{"compound": "SnNaSbTe3", "space_group": "C2/m, monoclinic", "method": "HSE06", "computed lowest direct bandgap [eV]": 0.57, "bandgap calculated with spin–orbit coupling (SOC) [eV]": 0.30}
{"compound": "Nb4Ti3Ra2O18", "space_group": "P2_1/c, monoclinic", "method": "HSE06", "computed lowest direct bandgap [eV]": 4.39}
{"compound": "Nb2SrK2O7", "space_group": "I4/mmm, tetragonal", "method": "HSE06", "computed lowest direct bandgap [eV]": 3.44}
{"compound": "AlZnSbTe", "space_group": "R3m, rhombohedral", "method": "HSE06+D3", "computed lowest direct bandgap [eV]": 2.00, "bandgap calculated with spin–orbit coupling (SOC) [eV]": 1.73, "calculated density [g/cc]": 5.09, "energy above the convex hull of competing phases [meV per atom]": 14}
{"compound": "Sn2Cd2AsP3", "space_group": "C2, monoclinic", "method": "HSE06", "computed lowest direct bandgap [eV]": 0.97, "bandgap calculated with spin–orbit coupling (SOC) [eV]": 0.94}
{"compound": "wurtzite CdTe", "space_group": "P63mc", "method": "HSE06", "computed lowest direct bandgap [eV]": 1.56, "bandgap calculated with spin–orbit coupling (SOC) [eV]": 1.25, "experimental value": "CdTe (P63mc): band gap = 1.47 eV (film, UV-Vis absorption); CdTe (wurtzite, P63mc): band gap = 1.53 eV (nanostructure, micro-photoluminescence)"}
{"compound": "SnCdCu2Te3Se", "space_group": "Cm, monoclinic", "method": "HSE06", "computed lowest direct bandgap [eV]": 0.61, "bandgap calculated with spin–orbit coupling (SOC) [eV]": 0.45}
{"compound": "Zr3SiO8", "space_group": "I-42m", "method": "HSE06", "computed lowest direct bandgap [eV]": 5.91, "bandgap calculated with spin–orbit coupling (SOC) [eV]": 5.70, "calculated density [g/cc]": 5.59, "energy above the convex hull of competing phases [meV per atom]": 55}
{"compound": "Ba3GeO4", "space_group": "Pmn2_1, orthorhombic", "method": "HSE06", "computed lowest direct bandgap [eV]": 3.59, "bandgap calculated with spin–orbit coupling (SOC) [eV]": 3.58}
{"compound": "Cr3CsO8", "space_group": "Pnma, orthorhombic", "method": "r2SCAN+U", "computed lowest direct bandgap [eV]": 1.90}
{"compound": "In2AgAsTe2", "space_group": "I-4m2, tetragonal", "method": "HSE06", "computed lowest direct bandgap [eV]": 0.52, "bandgap calculated with spin–orbit coupling (SOC) [eV]": 0.32}
{"compound": "cesium chlorochromate", "space_group": "P2_1/c, monoclinic", "method": "HSE06", "computed lowest direct bandgap [eV]": 4.41}
{"compound": "inverse trirutile Mn2TeO6", "space_group": "P4_2/mnm, tetragonal", "method": "HSE06", "computed lowest direct bandgap [eV]": 2.79, "calculated density [g/cc]": 5.65, "energy above the convex hull of competing phases [meV per atom]": -48, "experimental value": "density = 5.72 g/cm³ (trirutile, powder, X-ray density)"}
{"compound": "YRb3F6", "space_group": "I4/mmm, tetragonal", "method": "r2SCAN", "computed lowest direct bandgap [eV]": 5.76}
{"compound": "rubidium molybdate", "space_group": "C2/m, monoclinic", "method": "HSE06", "computed lowest direct bandgap [eV]": 6.11, "bandgap calculated with spin–orbit coupling (SOC) [eV]": 6.00}
{"compound": "SbSeO4F3", "space_group": "P2_12_12_1, orthorhombic", "method": "HSE06+D3", "computed lowest direct bandgap [eV]": 4.64, "calculated density [g/cc]": 4.00, "energy above the convex hull of competing phases [meV per atom]": 46}
{"compound": "Bi2Sr2Ba2S", "space_group": "I4/mmm, tetragonal", "method": "HSE06", "computed lowest direct bandgap [eV]": 1.17, "bandgap calculated with spin–orbit coupling (SOC) [eV]": 0.59}
{"compound": "AgSi23O48", "space_group": "P1, triclinic", "method": "HSE06", "computed lowest direct bandgap [eV]": 2.22}
{"compound": "orthorhombic bismuth chromite", "method": "r2SCAN+U", "computed lowest direct bandgap [eV]": 2.71}
{"compound": "CaGe4O9", "space_group": "P321, trigonal", "method": "HSE06", "computed lowest direct bandgap [eV]": 5.19, "calculated density [g/cc]": 4.57, "energy above the convex hull of competing phases [meV per atom]": 49, "experimental value": "CaGe4O9 (hexagonal): density = 4.61 g/cm³"}
{"compound": "CuCd2GaSe4", "space_group": "I-42m", "method": "HSE06+D3", "computed lowest direct bandgap [eV]": 1.47, "bandgap calculated with spin–orbit coupling (SOC) [eV]": 1.38, "calculated density [g/cc]": 5.75, "energy above the convex hull of competing phases [meV per atom]": 19}
{"compound": "LiNa2Cl3", "space_group": "P-3m1, trigonal", "method": "HSE06", "computed lowest direct bandgap [eV]": 6.81}
{"compound": "barium dititanate", "space_group": "C2, monoclinic", "method": "HSE06", "computed lowest direct bandgap [eV]": 4.32, "bandgap calculated with spin–orbit coupling (SOC) [eV]": 3.80, "calculated density [g/cc]": 5.11, "energy above the convex hull of competing phases [meV per atom]": 18, "experimental value": "band gap = 3.4 eV (single crystal, optical absorption edge), density = 5.2 g/cm³ (monoclinic, single crystal)"}
{"compound": "omeiite (OsAs2)", "space_group": "Pnnm", "method": "HSE06", "computed lowest direct bandgap [eV]": 1.61, "bandgap calculated with spin–orbit coupling (SOC) [eV]": 1.21, "experimental value": "optical gap = 0.9 eV (298 K, approximate, diffuse reflectance)"}